At the r²SCAN level, Ag2HgGeSOTe2 (#1) (remark: doubtful: it relaxed to a cell whose proportions differ from the given one's by over 8%) shows a volume per atom of 24.4 A^3/atom.
At the SevenNet-l3i5 (machine-learned potential) level, Ba2Cu2BiSbF2 (#99) shows a volume per atom of 24.5 A^3/atom.
According to PET-MAD-S 1.6 (machine-learned potential), Cu2AuGaSe4 (I-42m) has a volume per atom of 22.3 A^3/atom.
According to SevenNet-l3i5 (machine-learned potential), Na4NiPtSe4 (#8) has a volume per atom of 22.7 A^3/atom.
According to PBEsol, Mg2TiO4 (#74) ((010)-plane biaxial strain: -2.4%) has a volume per atom of 10.4 A^3/atom.
At the LDA level, Pb3Ge3S2Se4 (#164) shows a volume per atom of 24.0 A^3/atom.
At the r²SCAN level, RuAsSe (#4) ((001)-plane biaxial strain: +1%) shows a volume per atom of 18.0 A^3/atom.
At the HSEsol level, AgBiS2 (#99) shows a volume per atom of 22.4 A^3/atom. As measured, AgBiS2 (P-3m1) has a volume of 22.79 Å³/atom (diffraction).
At the PBEsol level, Ag4WO5 (I4/m) (-1% biaxial strain in the (001) plane) shows a volume per atom of 13.1 A^3/atom.
According to r2SCAN+rVV10, W4Cr9 (R-3m) (-1.6% biaxial strain in the (0001) plane) has a volume per atom of 12.5 A^3/atom.
According to rev-vdW-DF2, PtNiF2 (#166) ((0001)-plane biaxial strain: +2.4%) has a volume per atom of 14.7 A^3/atom.
At the PBEsol level, TiCoPtAl (#216) (-1.2% uniaxial strain parallel to [001]) shows a volume per atom of 13.6 A^3/atom.